Computed values

* AuCaIr [#74]: PET-OMAD-S (machine-learned potential) volume 19 Å³/atom
* ordered GaP0.5As0.5 [#31]: MS-B86bl volume 22 Å³/atom
* Hf2N3Sc [#164]: r²SCAN+SOC volume 11 Å³/atom
* Br5Ca2CdI [#8]: HSE06+D3(BJ) volume 31 Å³/atom
* Al2TaZn [#119]: GGA-PBEsol volume 15 Å³/atom
* GeSi4Sn [#156], uniaxial [0001] strain of -1.6%: GGA-PBEsol volume 22 Å³/atom
* AuLa2Si3 [#187]: MS1 volume 22 Å³/atom
* Au3Ba2Ga [#25]: r²SCAN volume 28 Å³/atom
* Al3PSb2 [I-4m2], at 6 GPa: GGA-PBEsol volume 24 Å³/atom
* AgAlNiTi [#216], under 8 GPa pressure: HSE volume 14 Å³/atom
* CsLaTe2 [#166]: GGA-PBEsol volume 42 Å³/atom
* NbNiTaZn [#99]: DFT-LDA volume 14 Å³/atom
* Pd5Ni [P4/mmm]: r²SCAN volume 14 Å³/atom
* Ag5La [#216]: mBEEF volume 21 Å³/atom
* NaRbS2Zn [#156]: HSE volume 26 Å³/atom
* STi2Y [#160]: GGA-PBEsol volume 20 Å³/atom
* ordered In0.6Ga0.4P0.8Sb0.2 [#160]: r²SCAN volume 25 Å³/atom
* ordered Zr0.5Ti0.5Te2 [#12], under 3 GPa pressure: rVV10 volume 28 Å³/atom
* ordered Ga0.2Al0.8P [#82], (001) in-plane biaxial strain of +0.8%: r²SCAN volume 21 Å³/atom
* 2H-CuO2Y [#194]: HSE volume 15 Å³/atom
* AuPt4 [#166]: GGA-PBEsol volume 15 Å³/atom
* Cs2LiBiCl6 [Fm-3m]: SCAN+rVV10 volume 29 Å³/atom
* Mg2ZrO4 [Imma]: GGA-PBEsol volume 12 Å³/atom
* Ag2CdGeS4 [#82], (001) in-plane biaxial strain of +0.75%: GGA-PBEsol volume 22 Å³/atom
* AgAuLi2S4Ti [#23]: r²SCAN volume 21 Å³/atom
* TiMo2 [Cmme]: r²SCAN+SOC volume 16 Å³/atom
* PdPtTa2 [#65], (001) in-plane biaxial strain of +1%: BEEF-vdW volume 17 Å³/atom
* pseudocubic Si3P4 [P-43m]: MACE-MPA-0+D3(BJ) (machine-learned potential) volume 18 Å³/atom
* AlB2-type ScB2 [P6/mmm]: mBEEF volume 10 Å³/atom [measured: volume = 10.08 Å³/atom (diffraction)]
* AsP9Sb2 [#1]: rev-vdW-DF2 volume 20 Å³/atom
* AlB2N3 [Imm2], at 6 GPa: rSCAN volume 7 Å³/atom
* Zr2TaSe4Te2 [C2/m]: GGA-PBEsol volume 25 Å³/atom